{"compound": "CoPt5", "space_group": "P4/mmm, no. 123", "method": "DFT-r2SCAN", "volume [A^3/atom]": 15}
{"compound": "La2Y", "space_group": "R-3m, no. 166", "method": "DFT-r2SCAN", "volume [A^3/atom]": 37}
{"compound": "Sr3Ce2UN6", "space_group": "C2/m", "method": "DFT-r2SCAN", "volume [A^3/atom]": 17}
{"compound": "Ba2Pb2YCu3O8", "space_group": "P2221, no. 17", "method": "r2SCAN+U", "volume [A^3/atom]": 15}
{"compound": "C12H24Cl2CuMn2N4O8", "space_group": "P-1, no. 2", "method": "r2SCAN+rVV10", "volume [A^3/atom]": 10}
{"compound": "Na2RaSi2O6", "space_group": "P21, no. 4", "method": "DFT-r2SCAN", "volume [A^3/atom]": 15}
{"compound": "Fr3Pt2O4", "space_group": "Cmcm, no. 63", "method": "DFT-r2SCAN", "volume [A^3/atom]": 23}
{"compound": "Ba2AuGa7", "space_group": "P-4m2, no. 115", "method": "DFT-r2SCAN", "volume [A^3/atom]": 22}
{"compound": "LiBi2PtO6", "space_group": "P21/c, no. 14", "method": "DFT-r2SCAN", "volume [A^3/atom]": 12}
{"compound": "TiMnC", "space_group": "P-62m, no. 189", "method": "DFT-r2SCAN", "volume [A^3/atom]": 10}
{"compound": "CsCrP2SeS6", "space_group": "C2, no. 5", "method": "r2SCAN+rVV10", "volume [A^3/atom]": 26}
{"compound": "Th2CCl3", "space_group": "C2/m, no. 12", "method": "r2SCAN+rVV10", "volume [A^3/atom]": 26}
{"compound": "Y2ScZr", "space_group": "P4mm, no. 99", "method": "DFT-r2SCAN", "volume [A^3/atom]": 28}
{"compound": "C14H32I4P2Se2", "space_group": "P-1, no. 2", "method": "r2SCAN+rVV10", "volume [A^3/atom]": 12}
{"compound": "PaTiBr6", "space_group": "C2/m, no. 12", "method": "r2SCAN+U+rVV10", "volume [A^3/atom]": 32}
{"compound": "Cr3TeI6Cl", "space_group": "P3m1, no. 156", "method": "r2SCAN+U+rVV10", "volume [A^3/atom]": 31}
{"compound": "KNO3 phase IV", "method": "DFT-r2SCAN", "volume [A^3/atom]": 14, "observed": "volume = 15.96 Å³/atom (298 K, diffraction)"}
{"compound": "Ti5NbPt2", "space_group": "P-4m2, no. 115", "method": "DFT-r2SCAN", "volume [A^3/atom]": 16}
{"compound": "SrPtGa", "space_group": "P213, no. 198", "method": "DFT-r2SCAN", "volume [A^3/atom]": 25}
{"compound": "Sr(OH)2·H2O", "space_group": "Pmc21", "method": "r2SCAN+rVV10", "volume [A^3/atom]": 9}
{"compound": "CaRhAs", "space_group": "P213", "method": "DFT-r2SCAN", "volume [A^3/atom]": 21}
{"compound": "SrSe", "space_group": "P63/mmc, no. 194", "method": "r2SCAN+rVV10", "volume [A^3/atom]": 31, "observed": "SrSe (Fm-3m): volume = 30.23 Å³/atom (diffraction)"}
{"compound": "KRaEuWO6", "space_group": "F-43m", "method": "DFT-r2SCAN", "volume [A^3/atom]": 15}
{"compound": "Ca2Pt3AuSn4", "space_group": "P-4m2, no. 115", "method": "DFT-r2SCAN", "volume [A^3/atom]": 23}
{"compound": "C13H9N3O6S2", "space_group": "P-1, no. 2", "method": "r2SCAN+rVV10", "volume [A^3/atom]": 11}
{"compound": "WPd6Au", "space_group": "P4/mmm, no. 123", "method": "DFT-r2SCAN", "volume [A^3/atom]": 15}
{"compound": "Y2ZnS4 thiospinel", "method": "DFT-r2SCAN", "volume [A^3/atom]": 24}
{"compound": "Nb3V8W", "space_group": "P3m1", "method": "DFT-r2SCAN", "volume [A^3/atom]": 15}
{"compound": "SrAg5Zn7", "space_group": "Imm2, no. 44", "method": "DFT-r2SCAN", "volume [A^3/atom]": 18}
{"compound": "Li4Cr2(HPO4)3(PO4)", "space_group": "P1, no. 1", "method": "r2SCAN+U", "volume [A^3/atom]": 10}
{"compound": "Cu4AgAu", "space_group": "F-43m, no. 216", "method": "DFT-r2SCAN", "volume [A^3/atom]": 13}
{"compound": "KAs2", "space_group": "C2/m, no. 12", "method": "r2SCAN+rVV10", "volume [A^3/atom]": 28}